Compound  Space group  Case  Functional  Calculated band gap [eV]  lab value
rubidium calcium trifluoride (RbCaF3)  P4/mbm  (101) facet, film thickness 14.5 Å  HSE06  7.38  bulk RbCaF3 (Pm-3m): band gap 10.9 eV
AgAlClBr3  P1  -  HSE06  4.69  -